First-principles data

Crystal, Space group, Case, measured, Method, Remark, Enthalpy of formation [eV atom⁻¹]
triclinic ScNb2VB4, "P1, no. 1", "P1-type order, 59% pairs of dissimilar atoms", -, r2SCAN+rVV10, -, -0.74
monoclinic Sn2SiGe3, "Cm, no. 8", -, -, DFT-r2SCAN, -, 0.10
trigonal Li2BaMgAsPO8, "P3, no. 143", -, -, MACE-MPA-0 (machine-learned potential), -, -2.49
hexagonal AlCo3, "P-6m2, no. 187", -, -, MACE-MPA-0 (machine-learned potential), -, -0.07
Sn4CSi3, Pmm2, -, -, LAK, doubtful: it includes the strain energy of another functional's geometry, 0.49
rhombohedral TaNbCN, "R-3m, no. 166", "R-3m-type order, 38% pairs of dissimilar atoms", -, DFT-PBEsol, -, -0.95
orthorhombic RbFeVF6, "Imma, no. 74", -, -, PBE+U, -, -3.03
cubic Li2CuSn, "F-43m, no. 216", -, -, DFT-PBEsol, -, -0.35
cubic KNbO3, "Pm-3m, no. 221", -, "KNbO3 (orthorhombic perovskite, Amm2): formation enthalpy -1336 kJ/mol (powder, 298 K, oxide melt solution calorimetry with thermochemical cycle)", DFT-PBEsol, -, -2.64
monoclinic InGa3Al2N6, "Cm, no. 8", -, -, PET-OMat-S (machine-learned potential), -, -0.70
GaSc2N3, P-3m1, -, -, DFT-PBE, -, -1.25
orthorhombic AlB5N4P2, "Amm2, no. 38", -, -, rev-vdW-DF2, -, -0.16
orthorhombic ZrTi2V2N5, "Immm, no. 71", -, -, DFT-PBE, -, -1.39
tetragonal PbZrO3, "I4/m, no. 87", -, -, SCAN, doubtful: it includes the strain energy of another functional's geometry, -2.72
rhombohedral PbSi4CGe4, "R3m, no. 160", -, -, DFT-PBEsol, -, 0.37
cubic Co2HgCd, "Fm-3m, no. 225", -, -, MACE-MPA-0 (machine-learned potential), not the ground state, 0.45